chalcopyrite MgSiN2, at a pressure of 20 GPa by evGW0@PBEsol => theoretical Eg^dir 5.170 eV [expt.: MgSiN2 (Pna21): smallest direct gap 6.35 eV (film, optical transmittance)]
Y2SeH4 (R-3m) by HSE06 (remark: without LO-TO splitting) => highest phonon wavenumber at q = 0 (without LO–TO splitting) 1230 1/cm
CsNaCdS2 (I-4m2) by PET-OMAD-S (machine-learned potential) => ΔHf -0.97 eV atom⁻¹
Co5In (P-62m) by PBEsol => elastic stiffness constant C13 127.5 GPa, elastic stiffness constant C33 354.5 GPa, elastic stiffness constant C44 78.97 GPa, largest single-site spin moment (m_max) 1.526 μB, νH 0.330, polycrystalline longitudinal sound velocity 5.414 km s⁻¹
TiNi5 (Cmmm) by HSE06 => density of states within about 0.2 eV of the Fermi energy 0.459 states/eV per atom, isotropic shear modulus μ (Hill approximation) 88.35 GPa, Young's modulus (Voigt–Reuss–Hill average) 232.3 GPa, νH 0.315, polycrystalline longitudinal sound velocity 6.183 km s⁻¹, transverse sound velocity vt of the polycrystalline aggregate 3.216 km s⁻¹
InSe (C2/m), (100) plane strained biaxially by +0.75% by r²SCAN+rVV10 (remark: doubtful: it relaxed to a cell whose proportions differ from the given one's by over 8%) => strain energy Es 0.529 meV/atom, mean in-plane normal stress in the tension-positive convention 0.419 GPa
Mg2HgZnTe4 (P-4m2) by BEEF-vdW (remark: without LO-TO splitting) => highest phonon wavenumber at q = 0 (without LO–TO splitting) 272 1/cm
Sc3AlN4 (Cmmm) by PBEsol (remark: without LO-TO splitting) => highest phonon wavenumber at q = 0 (without LO–TO splitting) 692 1/cm
HfZrCGe (P-6m2) by rev-vdW-DF2 => density of states within about 0.2 eV of the Fermi energy 0.358 states/eV per atom
Pb2SeS3 (Pm) by PBEsol => harmonic mean of the directional hole effective masses 0.318 m_0, highest zone-center phonon frequency of the computed cell 471.2 1/cm
SrO (P63/mmc), started as P63/mmc by RPA@r²SCAN => ΔHf -2.94 eV atom⁻¹ [expt.: SrO (NaCl type, Fm-3m): formation enthalpy -592 kJ/mol (298 K)]
KCdSbI5Br (P1) by PBEsol (remark: without LO-TO splitting) => highest phonon wavenumber at q = 0 (without LO–TO splitting) 155 1/cm
NiZnTe (P4/nmm) by HSE06 (remark: without LO-TO splitting) => highest phonon wavenumber at q = 0 (without LO–TO splitting) 190 1/cm
Mg6SO3Se2 (P1), at a pressure of 6 GPa by r²SCAN => average volume per atom 14.8 Å³ per atom
Sc3Cu2Zn3 (P-62m) by PET-OMAD-S (machine-learned potential) => average volume per atom 16.7 Å³ per atom
BaAg2TiF8 (P2/m), (100) plane strained biaxially by +1.5% by r²SCAN => lowest zone-center optical phonon frequency (negative if imaginary) 30.54 1/cm, mean electronic dielectric constant ε∞ 2.717, directionally averaged long-wavelength refractive index 1.648
Ta3Cu2 (I4/mmm) by PBEsol => lowest zone-center optical phonon frequency (negative if imaginary) 98.48 1/cm
SnCdHgZnS4 (Pm) by PBEsol (remark: without LO-TO splitting) => highest phonon wavenumber at q = 0 (without LO–TO splitting) 316 1/cm
Ti3Pt (Pm-3n) by BLYP => density of states within about 0.2 eV of the Fermi energy 1.389 states/eV per atom
NaCl-type RaS by optB88-vdW => average volume per atom 35.7 Å³ per atom
WAlO4 (C2/m), applied [100]–[010] shear of +1.5% by HSE06 => nearest-neighbor distance averaged over all atoms 1.895 Å, smallest first-neighbour distance of aluminum 1.886 Å, first-shell Al bond distance (max.) 1.919 Å
TiPt2S2Se4 (C2/m) by r²SCAN+SOC => theoretical Eg 0.46 eV
PoO2 (Fm-3m), biaxially strained by +3% in the (001) plane, cell otherwise fixed by SOGGA => strain energy Es 29.80 meV/atom, mean in-plane normal stress in the tension-positive convention 11.60 GPa
BaNi (P63/mmc) by HSE06 => lowest zone-center optical phonon frequency (negative if imaginary) 52.38 1/cm
Hf2Pt3Al (R-3m) by HSE06 => lowest zone-center optical phonon frequency (negative if imaginary) -43.59 1/cm
AlSiCN (P3m1), at a pressure of 8 GPa by r²SCAN (remark: without LO-TO splitting) => highest phonon wavenumber at q = 0 (without LO–TO splitting) 837 1/cm
rock salt InN, applied [110]–[001] shear of +6.75% by MACE-MPA-0 (machine-learned potential) => lowest zone-center optical phonon frequency (negative if imaginary) 209.8 1/cm
BaMgLi2V2O8 (P-3) by LDA => average volume per atom 11.5 Å³ per atom
W3MoC4 (Cmm2) by r²SCAN => EPC constant λ 0.164, electronic MFP λe (T = 300 K) 22.54 nm
ZnNi2Cu3 (P6/mmm) by HSE12s => average volume per atom 13.0 Å³ per atom
ZrO2 (Pca21), +3.6% shear strain between [001] and [010] by TASK => theoretical Eg^dir 5.156 eV [expt.: unstrained ZrO2 (monoclinic, P21/c): smallest direct gap 5.3 eV (electron energy loss spectroscopy)]
TaTiSi2C4 (P3m1) by HSEsol => theoretical Eg 0.00 eV